spinel CdCr2Se4
functional: r²SCAN
isotropic shear modulus: 28.1 GPa
isotropic Young's modulus: 74.6 GPa
isotropic Poisson ratio ν: 0.330
stiffness matrix element C11: 97.4 GPa
stiffness matrix element C12: 61.0 GPa
stiffness matrix element C13: 61.0 GPa

CsGeB3O7 [Pna21]
functional: PBE
unit-cell parameter a: 9.707 Å
cell length b: 10.238 Å
c lattice constant: 7.091 Å
lab value: a = 9.542, b = 9.823, c = 7.009 Å (293 K, diffraction, on the paper's own axes)

perovskite YTiO3
functional: vdW-DF3-opt2
average volume per atom: 11.4 Å³ per atom
lab value: volume 11.55 Å³/atom (293 K, diffraction)

B1 GdN
functional: BLYP
remark: in its own antiferromagnetic order
net magnetization: 0.00 μB/atom
lab value: saturation moment per atom 3.3 μB (0 K)

CsYHgSe3 [Cmcm], on the r2SCAN+rVV10 structure
functional: r2SCANh
theoretical smallest direct gap: 2.42 eV
lab value: band gap 2.54 eV (single crystal, (001) face, single-crystal optical absorption)

zircon LuVO4
functional: vdW-DF-cx
theoretical smallest direct gap: 2.90 eV
lab value: band gap 3.87 eV (luminescence excitation spectra)

Cr5Ge3 [I4/mcm]
functional: PBEsol
enthalpy of formation: -0.04 eV/atom

Pd2ZrGa [Fm-3m]
functional: PBE0
unit-cell parameter a: 6.409 Å
lab value: a = 6.375 Å (polycrystal, powder XRD)

Sr(NO3)2 [Pa-3]
functional: LDA
stiffness matrix element C33: 59.5 GPa
stiffness matrix element C44: 24.2 GPa
stiffness matrix element C66: 24.2 GPa
lab value: C44 14.6 GPa (single crystal, 293 K, ultrasonic)

MnP-type CoP
functional: r2SCAN+rVV10
unit-cell parameter a: 4.993 Å
cell length b: 3.251 Å
c lattice constant: 5.530 Å
lab value: a = 5.6 Å (oP8, on the paper's own axes)

K2FeGe3Se8 [P21]
functional: r2SCAN0
unit-cell parameter a: 7.489 Å
cell length b: 12.725 Å
c lattice constant: 17.719 Å
interaxial angle β: 97.79 deg

chalcopyrite AgGaS2 [I-42d], single point on the r2SCAN geometry
functional: B3LYP
theoretical smallest direct gap: 2.51 eV
lab value: band gap 2.7 eV (77 K, photoluminescence excitation)

tetragonal spinel LiZnNbO4 [P4322]
functional: PBE+D3
enthalpy of formation: -2.27 eV/atom

geversite (PtSb2)
functional: r2SCAN+D4
unit-cell parameter a: 6.481 Å
lab value: a = 6.44 Å (pyrite type)

wolframite InTaO4 [P2/c]
functional: HSEsol
isotropic shear modulus: 80.1 GPa
isotropic Young's modulus: 212 GPa
isotropic Poisson ratio ν: 0.325
stiffness matrix element C11: 289 GPa
stiffness matrix element C12: 169 GPa
stiffness matrix element C13: 168 GPa

rutile TiO2 [P42/mnm]
functional: PBE+D3
enthalpy of formation: -3.05 eV/atom
lab value: formation enthalpy -945 kJ/mol (rutile, 298 K)